Calculated properties

formula & symmetry & case & functional & work function [eV] & observed \\
\hline
O3-type sodium cobalt oxide (11$\bar{2}$0) surface & - & 7.2 Å thick film & GGA-PBE & 3.1 & - \\
ZrS & - & (110) film, about 8 Å thick, with Te for the outermost S & PW91 & 3.9 & - \\
HfTaSi (010) surface & #38 & 3.5 Å thick film & GGA-PBEsol & 3.9 & - \\
InLiO (110) surface & #123 & 4.1 Å thick film & DFT-LDA & 4.0 & - \\
WGeSi & - & (001) film, approximately 12 Å in thickness, {101}-oriented in the parent tetragonal frame, palladium in place of the outermost germanium & GGA-PBEsol & 4.9 & - \\
Ni$_{2}$SbAs (11$\bar{2}$0) surface & #187 & 5.6 Å thick film & DFT-LDA & 4.8 & - \\
indium (001) surface & #64 & 5.1 Å thick film & GGA-PBEsol & 4.1 & In (phase not stated): work function = 4.12 eV (polycrystal or average over low-index faces) \\
WC-type tantalum nitride (11$\bar{2}$0) surface & - & 13.3 Å thick film & GGA-PBE & 4.4 & TaN (phase not stated): work function = 4.3 eV (film, approximate, gate metal) \\
Al & Fm-3m & (111) surface, 11.7 Å film & GGA-PBE & 4.1 & work function = 4.24 eV (fcc, (111) face) \\
NiPt (11$\bar{2}$0) surface & #187 & 8.0 Å thick film & GGA-PBEsol & 5.1 & - \\
Zr$_{2}$NbCN$_{2}$ (010) surface & #44 & 9.1 Å thick film & DFT-LDA & 3.1 & - \\
TiTaC2 & R-3m & (11-20) surface, 6.2 Å film & GGA-PBEsol & 4.1 & - \\
C11b niobium disilicide (001) surface & #139 & 12.3 Å thick film & GGA-PBEsol & 4.2 & NbSi2 (P6222): work function = 4.19 eV (298 K) \\
AlB2-type MgB2 & P6/mmm & (11-20) surface, 6.2 Å film & PBE+D3(BJ) & 4.4 & - \\
L12 ZnPt$_{3}$ (111) surface & - & 9.1 Å thick film & RPBE & 5.0 & - \\
LaIr2Si2 & I4/mmm & (100) surface, 6.2 Å film & r2SCAN meta-GGA & 4.2 & - \\